antifluorite potassium selenide, at 3 GPa by DFT-PBEsol -> lattice constant a 7.284 Å, ρ 2.701 g/cm^3, mean nearest-neighbour distance 3.154 Å, shortest K–neighbor distance in the first coordination shell 3.154 Å, first-shell K bond distance (max.) 3.154 Å, relative change in volume ΔV/V_0 -12.03 %; vs measured: K2Se (Fm-3m) at ambient pressure: density 2.29 g/cm³; K2Se (fluorite, Fm-3m) at ambient pressure: a = 7.68 Å (X-ray diffraction)
Nb₂CIn MAX phase by DFT (r2SCAN) -> calculated electronic band gap 0.0 eV; vs measured: band gap 0 eV (a metal, no gap)
Ru2RhNi (P3m1) by MACE-MPA-0 (machine-learned potential) -> stiffness matrix element C44 108.7 GPa, Hill-averaged Poisson ratio 0.279, speed of sound (longitudinal, polycrystalline) 6.278 km/s, shear sound speed (polycrystalline) 3.474 km/s, elastic Debye temperature θ_D 486.2 K
NaLi2P (Fm-3m) by DFT-PBEsol -> frequency of the lowest Γ-point optical mode (negative values denote imaginary frequencies) 191.5 cm⁻¹, ε_∞ (isotropic average) 6.934, lattice thermal conductivity (κ_xx + κ_yy + κ_zz)/3 at 300 K 2.632 W/(m K), lattice thermal conductivity (κ_xx + κ_yy + κ_zz)/3 at 300 K with one isotope per element 2.666 W/(m K), static refractive index n(0) averaged over directions 2.633, n_e − n_o 0.000
TaNbN (P4/nmm) by DFT-PBEsol -> lattice constant a 3.120 Å, unit-cell edge length c 7.924 Å, ρ 12.40 g/cm^3, mean nearest-neighbour distance 2.203 Å
Li3Sb (Fm-3m), -0.8% biaxial strain in the (001) plane by DFT (r2SCAN) -> average volume per atom 17 Å³ per atom; vs measured: unstrained Li3Sb (Fm-3m): volume 17.75 Å³/atom (diffraction)
cubic CaCl₂ (calcium chloride) (Fm-3m) by rSCAN -> calculated minimum direct band gap 5.340 eV; vs measured: CaCl2 (Pnnm): band gap 10.5 eV (single crystal, XPS and quantum yield)
greenockite (cadmium sulphide) by SCAN -> average volume per atom 25 Å³ per atom; vs measured: volume 25.12 Å³/atom (diffraction)
rhombohedral ScInN₂ (R-3m), +1.2% biaxial strain in the (10-10) plane by DFT-PBEsol -> lattice constant a 3.243 Å, unit-cell edge length c 15.74 Å, ρ 6.465 g/cm^3, mean nearest-neighbour distance 2.253 Å, shortest N–neighbor distance in the first coordination shell 2.235 Å, first-shell N bond distance (max.) 2.347 Å
zircon (ZrSiO₄) by PET-OMAD-S (machine-learned potential) -> bulk modulus 212 GPa; vs measured: bulk modulus 223.9 GPa (zircon, 298 K, adiabatic)
AgAl3 (Cmmm) by WC -> average volume per atom 16 Å³ per atom
hexagonal Zr₂TaSbN₄ (P-6m2) by DFT-PBEsol (remark: without LO-TO splitting) -> highest phonon wavenumber at q = 0 (without LO–TO splitting) 676 cm⁻¹
HP3-silicon disulfide by PET-OMAD-S (machine-learned potential) -> lattice thermal conductivity (κ_xx + κ_yy + κ_zz)/3 at 300 K 8.688 W/(m K), in-plane (⊥ c) lattice thermal conductivity at 300 K 7.827 W/(m K), κ_L along the c axis at 300 K 10.41 W/(m K), lattice thermal conductivity (κ_xx + κ_yy + κ_zz)/3 at 300 K with one isotope per element 8.804 W/(m K)
WTaCuAl5 (P4/mmm) by EAM (force field) (remark: without LO-TO splitting) -> highest phonon wavenumber at q = 0 (without LO–TO splitting) 302 cm⁻¹
tetragonal Sn₂GeSi (P-4m2), +2.4% biaxial strain in the (001) plane by DFT-PBEsol -> shear modulus (VRH average) 33.81 GPa, Young's modulus (Voigt–Reuss–Hill average) 82.83 GPa, stiffness matrix element C11 98.60 GPa, stiffness matrix element C12 16.59 GPa, stiffness matrix element C13 36.05 GPa, stiffness matrix element C33 77.17 GPa
trigonal InGa₂P₂As (P3m1) by GFN1-xTB (tight binding) -> average volume per atom 24 Å³ per atom
cristobalite-type boron arsenate (I-4), +0.5% biaxial strain in the (001) plane by hybrid DFT (HSE06) -> calculated electronic band gap 6.7 eV
Cu (Fm-3m) by DFT-PBE -> average volume per atom 12 Å³ per atom; vs measured: volume 11.60 Å³/atom (diffraction)
IrRhCu2 (P3m1) by PET-OMat-S (machine-learned potential) -> stiffness matrix element C44 67.80 GPa, Hill-averaged Poisson ratio 0.304, speed of sound (longitudinal, polycrystalline) 4.947 km/s, shear sound speed (polycrystalline) 2.625 km/s, elastic Debye temperature θ_D 368.4 K
cubic Ni₃Si (trinickel silicide) (Pm-3m), -1.6% uniaxial strain along [110] by DFT-PBEsol (remark: doubtful) -> electron-phonon resistivity at 300 K 34 micro-ohm cm; vs measured: unstrained Ni3Si (Pm-3m): resistivity 80 μΩ cm (295 K, lower end of the range 80–90 quoted in a review's table)
Heusler TiCu₂Al, at 4 GPa by DFT-PBEsol -> calculated electronic band gap 0.0 eV
cubic Mo₃Ag (Pm-3m) by DFT-PBE -> electronic density of states near the Fermi level (within about 0.2 eV) 0.625 states/eV per atom, ⟨v_F⟩ 6.162 10⁵ m/s
tetragonal NbRuRhAl (P4mm) by DFT-PBE -> formation enthalpy -0.6 eV atom⁻¹
rock-salt lanthanum monosulfide, +1% biaxial strain in the (001) plane by DFT-PBEsol -> average volume per atom 25 Å³ per atom; vs measured: unstrained LaS (Fm-3m): volume 24.24 Å³/atom (diffraction)
rock-salt sodium bromide, at 2 GPa by PET-OMAD-S (machine-learned potential) (remark: without LO-TO splitting) -> highest phonon wavenumber at q = 0 (without LO–TO splitting) 163 cm⁻¹; vs measured: NaBr (Fm-3m): highest zone-centre phonon 135 cm⁻¹ (film, far-infrared transmission)
tetragonal NiRuAl₂ (P4/mmm) by PET-OMat-S (machine-learned potential) -> shear modulus (VRH average) 96.66 GPa, Young's modulus (Voigt–Reuss–Hill average) 243.9 GPa, stiffness matrix element C11 265.6 GPa, stiffness matrix element C12 124.4 GPa, stiffness matrix element C13 114.4 GPa, stiffness matrix element C33 296.9 GPa
tetragonal In₂AlP₂Sb (I-4m2) by PBEsol0 -> calculated electronic band gap 1.6 eV
antifluorite Na2S (Fm-3m), -1.5% biaxial strain in the (110) plane by DFT-PBEsol -> calculated electronic band gap 2.5 eV
trigonal TiSi₂C₃ (P3m1) by DFT (LDA) -> average volume per atom 11 Å³ per atom
layered LiRhO₂ by PET-OMAD-S (machine-learned potential) -> shear modulus (VRH average) 48.45 GPa, Young's modulus (Voigt–Reuss–Hill average) 128.2 GPa, stiffness matrix element C11 244.7 GPa, stiffness matrix element C12 116.2 GPa, stiffness matrix element C13 71.32 GPa, stiffness matrix element C33 141.9 GPa
orthorhombic ScGa₂AlN₄ (Cmmm) by rSCAN -> average volume per atom 10 Å³ per atom
zinc-blende boron phosphide, +1.5% biaxial strain in the (001) plane by WC -> energy difference ΔE with respect to the unstrained lattice 6.058 meV per atom, average in-plane stress (σ_xx + σ_yy)/2 (tensile > 0) 5.346 GPa